rhombohedral In5As4Sb (space group R3m, #160), (11-20) surface plane, thickness t = 8.7 Å / DFT-LDA / EA: 4.2 eV
monoclinic Pd4LaSrAs4 (space group C2/m, #12), (010) surface plane, thickness t = 6.5 Å / GGA-PBEsol / electronic density of states near the Fermi level (within about 0.2 eV): 0.513 states/eV per atom
tetragonal Si5C2Ge3 (space group I-4m2, #119), (100) surface plane, thickness t = 5.4 Å / optB88-vdW / work function φ: 5.0 eV
α-SnO (space group P4/nmm, #129), neutral vacancy on the Sn sublattice (V_Sn), calculated in a cell of 32 atoms / r2SCAN+rVV10 / average nearest-neighbor outward relaxation at the defect site: 0.201 Å / max. displacement of host atoms: 0.201 Å
rhombohedral FeAuSe2 (space group R3m, #160), (11-20) surface plane, thickness t = 8.2 Å / GGA-PBE (remark: doubtful: the cells may differ in a second way, such as a distortion that only some of them made, so their differences needn't come from the stated change) / work function φ: 5.2 eV
tetragonal BNbS4 (space group I41/amd, #141) / GGA-PBEsol / ΔE_f: -0.6 eV atom⁻¹
rhombohedral CrKS2 (space group R-3m, #166), (11-20) surface plane, thickness t = 7.2 Å / GGA-PBEsol / EA: 3.2 eV
orthorhombic Al3As2P (space group Cmc21, #36) / RPBE (remark: doubtful) / m_e*: 0.32 m₀
diaspore (HAlO2) (space group Pnma), (010) surface, 4.3 Å film / GGA-PBEsol / ionization energy: 8.5 eV
rutile IrO2, (001) surface plane, thickness t = 4.7 Å / GGA-PBE / electronic density of states near the Fermi level (within about 0.2 eV): 1.036 states/eV per atom
monoclinic Sn2Ge2SSe3 (space group Pm, #6) / GGA-PBE / m_h* (harmonic average over directions): 0.255 m₀
triclinic Hg2Cd4S3Se3 (space group P1, #1), neutral vacancy on the Cd sublattice (V_Cd) (site 4 of 4), relative to the pure elements, supercell of 24 atoms / GGA-PBE (remark: doubtful: it includes the strain energy of another functional's geometry) / defect formation enthalpy ΔH_f: 3.3 eV
tetragonal ZnNaAs (space group P4/nmm, #129), substitutional Pb impurity at the Zn site (Pb_Zn), on 1 of 8 sublattice sites / DFT-LDA / net μ_spin per cell: 0.000 Bohr magnetons / largest local magnetic moment (spin contribution): 0.000 Bohr magnetons
Ta6Mo (space group C2/m) / GGA-PBEsol / cell parameter a: 10.31 Å / b-axis lattice constant: 3.242 Å / lattice constant c: 7.313 Å / volumetric mass density: 16.23 g/cm3 / average nearest-neighbor distance ⟨d_NN⟩: 2.771 Å / β angle of the conventional unit cell: 98.35 deg
cubic CaF2, neutral vacancy on the F sublattice (V_F), calculated in a cell of 24 atoms / GGA-PBEsol / average nearest-neighbor outward relaxation at the defect site: 0.017 Å / max. displacement of host atoms: 0.019 Å
Ta2NbGe3Si3 (space group C2), (001) surface, 20.0 Å film / GGA-PBEsol / surface energy per unit area: 2.3 J m⁻²
orthorhombic PdSi, (001) surface plane, thickness t = 6.2 Å / SevenNet-l3i5 (machine-learned potential) / surface energy per unit area: 1.2 J m⁻²
monoclinic AlTiSi (space group Pm, #6) / MACE-MPA-0 (machine-learned potential) / volume per atom: 15 Å^3/atom
YSc4N5 (space group I4/m), (110) surface, 10.2 Å film / GGA-PBE / ionization energy: 3.9 eV
orthorhombic ZrHfCSi (space group Pmc21, #26) / optB88-vdW / electronic density of states near the Fermi level (within about 0.4 eV): 0.294 states/eV per atom
hexagonal AlNbTiC (space group P-6m2, #187), neutral vacancy on the Ti sublattice (V_Ti), biaxially strained by +0.5% in the (0001) plane, supercell of 32 atoms, pure-element chemical potentials / PET-MAD-S 1.6 (machine-learned potential) / defect formation enthalpy ΔH_f: 4.8 eV
rhombohedral In5P3As2 (space group R3m, #160) / PET-MAD-S 1.6+D3(BJ) (machine-learned potential) / G_Hill: 27.23 GPa / VRH-averaged elastic modulus E: 71.44 GPa / C11: 105.9 GPa / C12: 44.89 GPa / C13: 37.98 GPa / C33: 115.1 GPa
triclinic Ga7As2P2Sb3 (space group P1, #1) / GGA-PBE / K_0: 57 GPa
monoclinic BaS2 (space group C2/c, #15), substitutional As impurity at the S site (As_S), 6.25% As-doped / GGA-PBE (remark: doubtful) / calculated width of the largest electronic gap close to E_F: 0.757 eV; vs experiment: BaS2 (C2/c): optical gap 2.7 eV (give or take 0.1, taken as an indirect gap, at room temperature, from a Tauc plot of transmittance, on a polycrystalline film)